Calculated properties

- Pb2AlNbO6 (P4/mmm), +1% uniaxial strain along [110]: HSE06@PBE calculated minimum direct band gap 2.450 eV
- hexagonal B2NAs (P-6m2, #187): GLLB-SC calculated minimum direct band gap 0.708 eV
- ScAl3O6 (R3): HSE06 calculated minimum direct band gap 7.197 eV
- trigonal Zn2SSe (P3m1, #156), +3% (0001) biaxial strain: PBEsol+D3(BJ)+SOC calculated minimum direct band gap 1.236 eV
- tetragonal B2S2Te (I41md, #109), 3 GPa: mBJ calculated minimum direct band gap 2.530 eV
- BaSr2S3 (P-3m1): GW (G0W0 from PBE) calculated minimum direct band gap 4.047 eV
- M-YTaO4 (C2/c, #15): r2SCAN calculated minimum direct band gap 4.643 eV; vs experiment: band gap = 5.0 eV (transmittance)
- rhombohedral SrHfO2F2 (R3m, #160), lattice parameters set to BaHfO2F2 values: PBEsol calculated minimum direct band gap 4.381 eV